Task: estimate the the Wannier-Mott model (on r²SCAN's masses and permittivity) result for ordered Cd0.5Zn0.5S (space group I-42d, No. 122).
Answer: a_exc (Wannier-Mott) 24.5 Å and Wannier–Mott exciton Rydberg energy Ry* 0.054 eV

Task: estimate the HSE06 result for Li5AgAs2 (space group I-42d, No. 122).
Answer: computed VBM–CBM gap 1.56 eV

Task: estimate the r²SCAN+rVV10 result for TlScS2 (space group P6_3/mmc, No. 194).
Answer: mass per unit volume 5.71 g/cm^3, formation energy ΔE_cp relative to the most competing phases -30 meV atom⁻¹ and cohesive energy E_c 4.79 eV/atom

Q: What does r2SCAN give for Na5BiMo4O16 (space group I4_1/a, No. 88)?
A: The formation energy from the elements is -2.15 eV/atom.

Q: What does r²SCAN+rVV10 give for Ra2LaI2Br5 (space group P2_1/m, No. 11) (remark: without LO-TO splitting)?
A: The highest phonon wavenumber at q = 0 (without LO–TO splitting) is 156 1/cm.

Q: What does r²SCAN+rVV10 give for Cs2SBr4 (space group P4/mmm)?
A: The computed Kane energy at the minimum direct band gap is 0.00 eV.

Task: estimate the r²SCAN+rVV10 result for Na3NiGaSi (space group P-3m1, No. 164).
Answer: energy width of the hyperbolic regime 0.00 eV, C* 22, CIELAB lightness 82, CIE a* 6, b* color value (+ yellow, − blue) 21 and minimum plasma frequency over polarization directions 2.87 eV

Task: estimate the r2SCAN result for CuScSnS3 (space group Cmc2_1, No. 36).
Answer: high-frequency dielectric constant 10.08, min ω_opt(Γ) 24 1/cm and highest Γ-point phonon frequency including LO–TO splitting 337 1/cm

Q: What does r2SCAN give for La2Zn17 (space group R-3m)?
A: The magnetic moment is 0.00 μ_B/atom.

Q: What does r2SCAN give for LiZn2Ge (space group Fm-3m)?
A: The formation energy from the elements is 0.01 eV/atom.

Q: What does HSE06 give for RbBO2 (rubidium metaborate) (space group R-3m, No. 166)?
A: The computed VBM–CBM gap is 5.98 eV.

Task: estimate the r2SCAN result for Au3Cd (space group Pm-3m, No. 221).
Answer: formation energy from the elements -0.15 eV/atom

Task: estimate the derived from perturbation theory for the dielectric response (r²SCAN) result for ScOAt (space group Pmmn, No. 59).
Answer: in-plane birefringence 0.452

Task: estimate the HSE06 result for YSiB3O8 (space group P2_12_12_1, No. 19).
Answer: computed direct band gap 7.40 eV

Q: What does r²SCAN+rVV10 give for Zn3As2O3Cl6 (space group I-43m, No. 217)?
A: The computed direct band gap is 4.11 eV.

Task: estimate the r2SCAN result for PbIn2S4 (space group Pnma, No. 62).
Answer: V/N 22.6 Å³ per atom
Experimentally, it has a volume of 22.13 Å³/atom (diffraction).